crystal & symmetry & case & functional & remark & result & experiment \\
\hline
L10 FePd & P4/mmm & - & GGA-PBE & - & net spin moment 1.6 μ_B/atom & Fe0.5Pd0.5 (alloy, Fm-3m): saturation moment per atom 1.604 μB \\
trigonal Ca₂SrF₆ & P-3m1 & - & r²SCAN & - & conduction-band effective mass 0.55 m0 & - \\
Al3Cu2 & P-3m1 & - & MACE-MPA-0 (machine-learned potential) & - & mean atomic volume 15 Å^3/atom & - \\
cubic perovskite lanthanum aluminate & - & - & r²SCAN & doubtful: it includes the strain energy of another functional's geometry & ΔE (vs. R-3c phase) 1.25 meV per atom & - \\
monoclinic Zn₅S₃Se₂ & Cm & +1% uniaxial strain parallel to [001] & PET-MAD-S 1.6 (machine-learned potential) & - & total energy per atom referenced to zero strain 0.648 meV per atom; uniaxial stress σ (positive in tension) 1.048 GPa & - \\
hexagonal In₂NP & P-6m2 & - & r²SCAN+rVV10 & doubtful & density of electronic states g(E) within roughly 0.2 eV on either side of the Fermi level 0.135 states/eV per atom & - \\
trigonal W₂SeTe₃ & P-3m1 & P-3m1 site ordering, fraction of unlike pairs = 5% & PBE+D3(BJ) & - & calculated bandgap energy 0.3 eV & - \\
trigonal Al₃As₂Sb & P3m1 & (0001) in-plane biaxial strain of -0.5% & LDA & - & mean atomic volume 24 Å^3/atom & - \\